First-principles data

DFT (PBEsol) gives Ti2SiGe (C2/m) (-3.6% biaxial strain in the (001) plane) a volume of 15 Å³ per atom.

MACE-MPA-0+D3(BJ) (machine-learned potential) gives trigonal Hf3Zr2S3Se7 (P3m1) (+1.5% biaxial strain in the (0001) plane) a volume of 24 Å³ per atom.

DFT-LDA predicts that hexagonal ZnTe (P6422) has a volume of 24 Å³ per atom. Measurements on ZnTe (F-43m) find a volume of 28.22 Å³/atom (diffraction).

PET-OMat-S (machine-learned potential) predicts that diopside (CaMgSi2O6) (C2/c) (-1% biaxial strain in the (001) plane) has a volume of 11 Å³ per atom. Measurements on unstrained CaMgSi2O6 (C2/c) find a volume of 10.93 Å³/atom (10 K, diffraction).

MACE-MPA-0 (machine-learned potential) predicts that hexagonal WSiC2 (P63mc) has a volume of 12 Å³ per atom.

DFT (PBEsol) predicts that orthorhombic TiMo2NbO8 (Immm) has a volume of 11 Å³ per atom.

rev-vdW-DF2 gives trigonal Ge3Sn2C3 (P3m1) (at 2 GPa) a volume of 16 Å³ per atom.

PET-OMAD-S+D3(BJ) (machine-learned potential) gives monoclinic ordered MoS0.75Te1.25 (Pm) (+3% biaxial strain in the (001) plane) a volume of 22 Å³ per atom.

PET-MAD-S 1.6+D3(BJ) (machine-learned potential) predicts that LiGaSiO4 (C2/m) (at 4 GPa) has a volume of 9 Å³ per atom. Experimentally, LiGaSiO4 (R3) at ambient pressure has a volume of 11.64 Å³/atom (diffraction).

SevenNet-0 (machine-learned potential) predicts that WMoO6 (P4212) has a volume of 14 Å³ per atom.

revPBE gives GaTaC2 (P63mc) a volume of 14 Å³ per atom.

SevenNet-0 (machine-learned potential) gives trigonal Li2PtC2 (P-3m1) (-0.5% uniaxial strain along [11-20]) a volume of 14 Å³ per atom.

DFT (PBEsol) predicts that monoclinic SnCO4 (Cc) has a volume of 12 Å³ per atom.

SevenNet-l3i5 (machine-learned potential) gives orthorhombic ScPb2NbO6 (Pmm2) a volume of 14 Å³ per atom.

Stillinger-Weber (force field) gives trigonal CdZnSeTe (P3m1) (-1.5% uniaxial strain along [1-100]) a volume of 28 Å³ per atom.

revPBE predicts that monoclinic Ag3Cu3Sn2 (Pm) (+1.5% biaxial strain in the (001) plane) has a volume of 18 Å³ per atom.

DFT (PBE) predicts that rhombohedral ordered CdS0.8Se0.2 (R3m) has a volume of 27 Å³ per atom.

DFT (PBEsol) predicts that rhombohedral RuCo3 (R-3m) (-2% biaxial strain in the (0001) plane) has a volume of 11 Å³ per atom.

DFT (PBEsol) predicts that trigonal ordered In0.5Ga0.5As (P3m1) (-1% biaxial strain in the (0001) plane) has a volume of 26 Å³ per atom.

DFT (PBEsol) gives tetragonal GeSb2Se4 (I-4m2) a volume of 25 Å³ per atom.

PBE+D3(BJ) gives trigonal SnZrS2Se2 (P3m1) a volume of 23 Å³ per atom.

DFT (PBE) predicts that Ag3Sb (Pmm2) (-2% biaxial strain in the (100) plane) has a volume of 20 Å³ per atom. In experiments on unstrained Ag3Sb (Pmm2), the volume is 18.93 Å³/atom (diffraction).

DFT (PBE) predicts that YPdCd (F-43m) has a volume of 25 Å³ per atom.

DFT (PBE) gives rhombohedral Na2AlBZrO6 (R3m) a volume of 13 Å³ per atom.

DFT-LDA gives rhombohedral Cd2Sn2SSe3 (R3m) (-1% biaxial strain in the (10-10) plane) a volume of 23 Å³ per atom.

PET-OMat-S (machine-learned potential) gives 51R-SiC (+3% biaxial strain in the (0001) plane) a volume of 11 Å³ per atom. In experiments on unstrained SiC (51-layer polytype, R3m), the volume is 10.34 Å³/atom (diffraction).

PET-OMat-S (machine-learned potential) predicts that trigonal Hf2ZrMoN4 (P3m1) (-1% biaxial strain in the (0001) plane) has a volume of 12 Å³ per atom.

MACE-MPA-0 (machine-learned potential) gives tetragonal PbTiO3 (I4/mcm) a volume of 13 Å³ per atom. When PbTiO3 (P4mm) is measured, the volume is 12.63 Å³/atom (diffraction).

r2SCAN meta-GGA gives tetragonal Ca4ZnO5 (I4/mmm) a volume of 13 Å³ per atom.

DFT (PBE) gives orthorhombic Sn2NTe (Pmm2) a volume of 24 Å³ per atom.

GFN1-xTB (tight binding) predicts that As2AlB3N6 (P3m1) (at 2 GPa) has a volume of 10 Å³ per atom.

DFT (PBEsol) gives orthorhombic ZnTe2O5 (Pbcn) a volume of 14 Å³ per atom.